DFT results

| formula | symmetry | theory | remark | E_f [eV atom⁻¹] | observed |
|---|---|---|---|---|---|
| FrLi3S2 | P-3m1 | PBEsol | - | -0.98 | - |
| CaZn | Pm-3m | SevenNet-l3i5 (machine-learned potential) | - | -0.24 | - |
| Mg3HgZn3O7 | R3m | SevenNet-0 (machine-learned potential) | - | -1.77 | - |
| HgMoO4 | P2/c | MS-PBEl | doubtful: it includes the strain energy of another functional's geometry | -1.27 | - |
| Cu2ZnSnS4 | P-42c | WC | doubtful: it includes the strain energy of another functional's geometry | -0.47 | Cu2ZnSnS4 (I-4): formation enthalpy = -467.6 kJ/mol |
| Nb3CrAl2C2 | P3m1 | RPA@r²SCAN | - | -0.47 | - |
| Mo2PtSe6 | C2/m | LDA | doubtful: it includes the strain energy of another functional's geometry | -0.45 | - |
| Cu2HgPbS3Se | Cm | TPSS | doubtful: it includes the strain energy of another functional's geometry | -0.13 | - |